First-principles data

## Sr2Mn2O5 (space group Pbam)
r²SCAN results
cell volume per atom: 12.5 Å³/atom
experiment: volume = 12.58 Å³/atom (diffraction)

## Ni2ZrSi2 (space group No. 139)
r²SCAN+rVV10 results
cell volume per atom: 13.5 Å³/atom
experiment: volume = 13.61 Å³/atom (diffraction)